DFT results

Compound & Space group & Theory & Volume [Å³/atom] & experimental value \\
\hline
SrIn8 & I4/mmm & DFT (r2SCAN) & 27 & - \\
BeAuC₂N₃ & Pmmn & r2SCAN+rVV10 & 14 & - \\
BaMo₂N₄ & I422 & DFT (r2SCAN) & 19 & - \\
YNiGa4 & Cmcm & DFT (r2SCAN) & 17 & - \\
LiGe(CN₂)N & P3m1 & DFT (r2SCAN) & 11 & - \\
KCo₂As₂ & I4/mmm & DFT-PBEsol & 19 & - \\
Ra₂Pd₂Ag & Immm & DFT (r2SCAN) & 29 & - \\
silver mercury iodide & I-42m & r2SCAN+rVV10 & 37 & Ag2HgI4 (I-4): volume 36.01 Å³/atom (diffraction) \\
SnMoO₄ & Cc & DFT (r2SCAN) & 14 & - \\
tI-Na₂ZnSn₅ & - & DFT (r2SCAN) & 29 & - \\
Li₄TiB₄ & P-3m1 & DFT (r2SCAN) & 13 & - \\
Hg₂SnCl₆ & C2/m & DFT (r2SCAN) & 28 & - \\
Ti2AlB2 & P63/mmc & DFT (r2SCAN) & 12 & - \\
SrAuIn₂ & Cmcm & DFT (r2SCAN) & 26 & - \\
manganese sesquioxide & R-3 & DFT (r2SCAN) & 10 & Mn2O3 (Ia-3): volume 10.48 Å³/atom (diffraction) \\
Sc2SeI2 & P-3m1 & DFT (r2SCAN) & 29 & - \\
potassium iodate & Pna2₁ & DFT (r2SCAN) & 18 & KIO3 (P1): volume 17.76 Å³/atom (diffraction) \\
La₂HgTe & I4/mmm & r2SCAN+rVV10 & 30 & - \\
Hg₃O(BF₄)F₃ & P3 & r2SCAN+rVV10 & 19 & - \\
LiSrN & Pnma & DFT (r2SCAN) & 17 & - \\
barium nitride hydride & R-3m & r2SCAN+rVV10 & 24 & volume 23.97 Å³/atom (293 K, diffraction) \\
LiCu2Sn & P63/mmc & DFT (r2SCAN) & 15 & - \\
NbW & P4/nmm & DFT (r2SCAN) & 17 & - \\
MoTe₄Br & P-1 & rev-vdW-DF2 & 30 & - \\
K₃NbS₄ & I-43m & hybrid DFT (HSE06) & 30 & - \\
Ca3Y6Cu5Si5 & Amm2 & DFT (r2SCAN) & 22 & - \\
Mo₂IrB₂ & P4/mbm & DFT (r2SCAN) & 11 & Mo2IrB2 (Pnnm): volume 11.20 Å³/atom (diffraction) \\
SrMnZnAs₂ & P3m1 & DFT (r2SCAN) & 23 & - \\
Cs₂PbSe₃ & Cmce & DFT (r2SCAN) & 38 & - \\
thallium hexafluorogermanate & Fm-3m & DFT (r2SCAN) & 17 & - \\
TaAs₂S₂ & R3m & r2SCAN+D3 & 21 & - \\
CsBeNbO₄ & P2₁ & DFT (r2SCAN) & 16 & - \\